Computed values

formula; symmetry; system; theory; remark; result; observed
CaMg4Hf; P-6m2; neutral Hf vacancy, 36-atom cell; r2SCAN meta-GGA; -; DOS near EF (about ±0.4 eV) 0.829 states/eV per atom; -
CsKTe3; Cmc2_1; (110) face, 6.9 Å thick film; PET-OMat-S (machine-learned potential); -; surface formation energy 0.12 J m-2; -
Al3NPAs; P3m1; (11-20) surface, 5.5 Å film; r2SCAN meta-GGA; -; "mean nearest-neighbour (NN) spacing 2.101 Å; slab thickness between the outermost nuclei 4.543 Å; shortest nearest-neighbor distance 1.808 Å"; -
CuAl3; P4/mmm; -; GGA-PBEsol; doubtful: the k-mesh, or the interpolation on it, may be too coarse; DOS near EF (about ±0.2 eV) 0.293 states/eV per atom; -
Ga2Al3P2As3; Cm; (010) face, 4.0 Å thick film; GGA-PBEsol; -; "mean nearest-neighbour (NN) spacing 2.334 Å; slab thickness between the outermost nuclei 2.640 Å; shortest nearest-neighbor distance 2.282 Å"; -
Mn2Sb; P4/nmm; (100) surface, 3.9 Å film; r2SCAN meta-GGA; not the ground state; electron work function 4.23 eV; -
CdHg2Te3; Imm2; (010) surface, 6.9 Å film; HSE06+D3(BJ); -; calculated band-gap energy 1.74 eV; -
LaTiTaO6; P312; (11-20) face, 10.5 Å thick film; MACE-MPA-0 (machine-learned potential); -; surface formation energy 0.86 J m-2; -
TaWSi4; P-1; -; GGA-PBEsol; -; B0 211 GPa; -
cotunnite (PbCl2); -; (010) face, 9.0 Å thick film; DFT-LDA; -; ionization energy 7.30 eV; -
Ta2AsP; Imm2; (010) face, 8.4 Å thick film; DFT-LDA; -; "mean nearest-neighbour (NN) spacing 2.493 Å; slab thickness between the outermost nuclei 6.975 Å; shortest nearest-neighbor distance 2.427 Å"; -
CuZnO2; Pmma; (110) surface, 7.9 Å film; r2SCAN+D3(BJ)-ATM; -; E_vac − E_CBM 4.64 eV; -
Zr3TiN4; P4/mmm; neutral Zr vacancy (site 2 of 2), under +0.75% of biaxial strain in the (001) plane, 32-atom cell; GGA-PBE; -; DOS near EF (about ±0.4 eV) 0.310 states/eV per atom; -
TiSiO4; P2/c; (001) face, 8.9 Å thick film; GGA-PBE; -; ionization energy 5.95 eV; -
Al2GaNP2; P3m1; (11-20) face, 7.3 Å thick film; GGA-PBE; -; ionization energy 5.49 eV; -
Zr3GeO8; I-42m; Nb substituting for Zr (4-fold site), 1 in 6; SevenNet-l3i5 (machine-learned potential); -; ΔE_sub 2.78 eV; -
ZrNCl; -; freestanding sheet; PBE0@PBE; -; E_vac − E_CBM 3.83 eV; -
SrTiNi2Sb2; R3m; neutral missing strontium atom, 24-atom simulation cell, with respect to the elemental phases; GGA-PBEsol; -; defect formation enthalpy ΔHf 2.68 eV; -
CoCu2; Fm-3m; -; GGA-PBE; -; net magnetic moment μ 0.57 Bohr magnetons per atom; -
HfTaSi; Amm2; -; GGA-PBEsol; -; DOS near EF (about ±0.2 eV) 0.710 states/eV per atom; -
MnP-type NiGe; -; (001) face, 11.5 Å thick film; GGA-PBEsol; -; electron work function 4.46 eV; -
InAlN2; I-42d; Ga substituting for Al, 1 in 10; HSE06@PBE; -; "calculated largest Eg near the Fermi energy 2.411 eV; calculated HOMO-LUMO gap 2.411 eV"; Al0.5In0.5N (alloy, wurtzite, P63mc): optical gap 2.56 eV (film, sputtered on sapphire, degenerate n-type 10^20-10^21 cm-3, Burstein-Moss shifted)
CdZnIn4O8; F-43m; -; HSE06@PBE; -; "calculated largest Eg near the Fermi energy 2.423 eV; calculated HOMO-LUMO gap 2.423 eV"; -
Fe; Fm-3m; (001) face, 7.3 Å thick film; WC; -; "DOS near EF (about ±0.2 eV) 1.369 states/eV per atom; spin polarisation near the Fermi level 1.07 %; maximum local spin moment 2.351 μB"; -
PdNiGeSi; Pmm2; (110) face, 4.6 Å thick film; GGA-PBEsol; -; surface formation energy 0.95 J m-2; -
PtPdNi2Si2; P3m1; (11-20) surface, 5.8 Å film; DFT-LDA; -; "mean nearest-neighbour (NN) spacing 2.311 Å; slab thickness between the outermost nuclei 3.994 Å; shortest nearest-neighbor distance 2.212 Å"; -
AgInSe2; P4/nmm; (100) face, 7.8 Å thick film; GGA-PBE; -; E_vac − E_CBM 4.84 eV; -
MgZnInAl3O8; Cm; -; MACE-MPA-0 (machine-learned potential); -; B0 172 GPa; -
WZ InP; -; lead substituting for indium, 1 out of 18; GGA-PBEsol; -; "calculated largest Eg near the Fermi energy 0.307 eV; calculated HOMO-LUMO gap 0.000 eV"; InP (P63mc): band gap 1.42 eV (nanostructure, 300 K, photoluminescence)
CuI; P3m1; freestanding sheet, 2-layer slab; HSE06 hybrid DFT; -; calculated band-gap energy 3.08 eV; bulk CuI (F-43m): band gap 2.95 eV
TiAl2; Cmmm; (100) face, 9.8 Å thick film; RPBE; doubtful: it includes the strain energy of another functional's geometry; surface formation energy 1.61 J m-2; -
alpha-ZrSi; -; (010) face, 7.6 Å thick film; GGA-PBEsol; doubtful: it includes the strain energy of another functional's geometry; surface formation energy 2.03 J m-2; -